Calculated properties

Within r²SCANh, LiAg17In9Al9O36 (space group P3m1) is found to have a total magnetic moment per atom of 0.00 μB/atom. CuHg7Cd24Se32 (space group P-43m) was studied in r²SCAN+rVV10, where its cell volume per atom equals 28.3 Å³ per atom. Within r²SCAN, a (1 1 1)-oriented surface of Y-Ni-Sn compound Y12Ni6Sn (space group Im-3) (remark: on (111), C next to Y, H to Ni and Y) is found to have an activation barrier Ea for CH4(ads) dissociation calculated with the r2SCAN functional of 0.83 eV, a r2SCAN CH4(g) dissociative chemisorption barrier of 0.643 eV, a r²SCAN co-adsorption energy of adjacent CH4 fragments of -1.12 eV and a DFT-r2SCAN transition-state energy for bond cleavage in CH4 of 0.64 eV. Within r²SCAN+rVV10, a (0 1 -1)-oriented surface of potassium lead oxide (K2PbO2) (space group P-1) is found to have an E_vac − E_VBM of 3.61 eV. Within r²SCAN, a (1 1 0)-oriented surface of aluminum antimonide (AlSb) (space group F-43m) (remark: on (110), C next to Al, H to Al and Sb) is found to have a r2SCAN CH4(g) dissociative chemisorption barrier of 1.457 eV and a r²SCAN co-adsorption energy of adjacent CH4 fragments of 0.56 eV. gadolinium gallium oxide (Gd3Ga5O12) (space group Ia-3d) was studied in an estimate of Ce³⁺'s light (r²SCAN+U ΔSCF and a learned potential's force constants, scaled to measurement), where its predicted energy of the 5d–4f luminescence of Ce³⁺ equals 2.46 eV. Within the study of adsorption in HSE06 (starting from r²SCAN's structures), the (11-20) surface of LuInO3 (space group P63cm) is found to have a HSE06 ΔE_ads(F) of 0.91 eV. thallium scandium nitride (TlSc3N2) (space group P63/mmc) was studied in r²SCAN+rVV10, where its cell volume per atom equals 15.1 Å³ per atom. Within RPBE, the (001) surface of Ca3Ag3In8 (space group Immm) is found to have an energy of hydrogen adsorption with the revised Perdew–Burke–Ernzerhof (RPBE) functional of 0.07 eV. In the lab, CrB (Cmcm) shows a density of 6.1 g/cm³ (orthorhombic, 298 K). orthorhombic CrB was studied in r²SCAN, where its density equals 6.31 g/cm3, its E_compound − E_competing phases equals 7 meV/atom, its energy of cohesion equals 5.26 eV per atom and its Fermi-level density of states equals 0.53 per eV per atom. A (2 0 1)-oriented surface of scandium manganese germanide (ScMnGe) (space group Pnma) was studied in r²SCAN, where its specific surface energy equals 1.60 J/m². Within r²SCAN, HfZr2O (space group Pnna) is found to have a total magnetic moment per atom of 0.00 μB/atom. Within r²SCAN+rVV10, strontium lead bismuth oxide (Sr7PbBi2O2) (space group I4/mmm) (spin-paired calculation) is found to have a ΔHf of -1.72 eV per atom. the Mn-Al compound Mn3Al5 (space group P4/mmm) was studied in r²SCAN, where its mean formation energy of a set of vacancies equals 1.29 eV. Within HSE06, Na2Zr4(NO4)(PO4)5 (space group C2) (no spin) is found to have a cell volume per atom of 13.9 Å³ per atom. Within r²SCAN+rVV10, barium rhodium arsenide (BaRhAs2) (space group Cmcm) is found to have a ΔHf of -0.94 eV per atom.